DFT results

r²SCAN+rVV10 run on Sr3Bi2 in R-3c finished: ρ_calc = 4.96 g cm⁻³, cohesive energy = 3.20 eV per atom
HSE06 hybrid DFT run on Sr3MoO6 in R-3 finished: calculated energy gap = 3.9 eV
a test of r²SCAN+U's magnetic order (no splitting calculated) run on NiSbO3F in Cc finished: average altermagnetic splitting ⟨ΔE⟩ from HSE06 = 0.000 eV
r2SCAN meta-GGA run on Mg2SiO4 in Pmma finished: mean atomic volume = 10 A^3/atom [expt.: Mg2SiO4 (Pnma): volume 10.37 Å³/atom (diffraction)]
r²SCAN+rVV10 run on KHSO4 in P21/c finished: mean atomic volume = 13 A^3/atom [expt.: KHSO4 (Pbca): volume 13.96 Å³/atom (294 K, diffraction)]
r2SCAN meta-GGA run on KAgFeTe2 in I-4m2 finished: maximum local magnetic moment = 3.35 μ_B, Js = 0.00 T
r2SCAN meta-GGA run on KTaSe3 in P63mc finished: mean atomic volume = 29 A^3/atom
PBE0 run on zircon-type ZrSiO4 finished: formation energy per atom = -3.3 eV per atom [expt.: formation enthalpy -2033.4 kJ/mol (zircon)]
r²SCAN+rVV10 run on K2LiDyBr6 in R3 finished: mean atomic volume = 33 A^3/atom
r2SCAN meta-GGA run on LiYS2 in Cm finished: mean atomic volume = 21 A^3/atom
r²SCAN linear response run on KMn4BiAs2 in P4mm, transition: Néel finished: Weiss constant θ from linear-response Jij = -2228 K
r2SCAN meta-GGA run on ZnCoSe2 in P3m1 finished: mean atomic volume = 22 A^3/atom
the learned potential PET-MAD, at its own relaxed structure and not DFT's run on Sr2Pt9Cu8 in R-3m finished: V0 (MLIP-relaxed structure) = 16.16 A^3/atom, formation energy from a machine learning potential at its own optimized geometries = -0.340 eV per atom, ML-potential decomposition energy (negative if stable, all structures relaxed with the same potential) = 85 meV atom⁻¹
r2SCAN meta-GGA run on U3P2Se in C2/m finished: energy release (−ΔE) for reaction with water ice = 3.24 eV per molecule
r²SCAN+rVV10 run on CsK(OH)2·6H2O in Amm2 finished: formation energy per atom = -1.2 eV per atom
r²SCAN+rVV10 run on LiY2Ni2 in P4/mbm finished: mean atomic volume = 20 A^3/atom